Computed values

compound  space group  system  observed  method  remark  result
TiWAg2S4  P3m1  at 1 GPa  -  DFT-PBE  -  volume 17.9 Å³ per atom
InMnO3  #194  -  -  DFT (LDA)  not the ground state  calculated band gap 0.00 eV
HfMoN2  #187  -  -  SCAN  -  density of states within about 0.2 eV of the Fermi level 0.227 states/eV per atom; mean Fermi velocity 2.231 10⁵ m/s
ordered Sn0.5Ge0.5Te  #166  -  -  DFT-PBEsol  -  density 6.577 g/cm³; mean distance to the nearest neighbour 3.007 Å; lattice constant a 4.297 Å; lattice constant c 21.15 Å; mean distance from the Te site to its 6 nearest neighbours 3.045 Å
W6PtAl  #200  -  -  DFT-PBEsol  -  density 17.88 g/cm³; mean distance to the nearest neighbour 2.536 Å; lattice constant a 4.974 Å; mean distance from the W site to its 14 nearest neighbours 2.890 Å
CdHg2Zn5Se8  #6  -  -  DFT-PBE  -  mean electron effective mass 0.08 electron masses
Hf3Ru2  #176  -  -  DFT (r2SCAN)  doubtful  density of states within about 0.2 eV of the Fermi level 0.672 states/eV per atom
ordered Sn0.5Si0.5O2  #109  -  -  DFT-PBE  -  lattice constant a 6.467 Å; lattice constant c 5.936 Å; density 5.639 g/cm³; mean distance to the nearest neighbour 1.823 Å
Ba2ScTaO6  P4/mmm  +0.5% biaxial strain in the (110) plane  -  DFT-PBE  -  lattice constant a 4.143 Å; lattice constant c 8.465 Å; density 6.817 g/cm³; mean distance to the nearest neighbour 2.194 Å; shortest distance from O to its first shell of neighbours 1.968 Å; longest distance from O to its first shell of neighbours 2.072 Å
tellurium-I  -  -  highest zone-centre phonon = 142 cm⁻¹ (crystalline tellurium, Raman scattering)  r2SCAN+D3(BJ)  without LO-TO splitting  highest zone-center phonon frequency 137 cm⁻¹
WGa3  I4/mmm  -  -  PET-MAD-S 1.6 (machine-learned potential)  -  lowest optical phonon at the zone centre (negative if imaginary) 115.2 cm⁻¹
GdYAl4  #216  -  -  DFT-PBE  -  net magnetic moment 1.27 μB per atom
InHgAsS3  Cc  -  -  DFT-PBE  -  shortest distance from As to its first shell of neighbours 2.268 Å; longest distance from As to its first shell of neighbours 2.354 Å
Sc2GaAlO6  #187  -  -  DFT (LDA)  -  elastic constant C13 156.0 GPa; elastic constant C33 315.9 GPa; elastic constant C44 123.3 GPa; Poisson's ratio (Hill average) 0.301; longitudinal speed of sound in a polycrystal 8.790 km/s; transverse speed of sound in a polycrystal 4.692 km/s
Cu3BrI2  #9  -  -  GFN1-xTB (tight binding)  -  mean electron effective mass 0.21 electron masses
AuCu3Sn4  #51  +2% biaxial strain in the (001) plane, other dimensions held  -  PET-MAD-S 1.6 (machine-learned potential)  -  energy relative to the unstrained cell 8.819 meV/atom; mean in-plane stress, positive in tension 3.391 GPa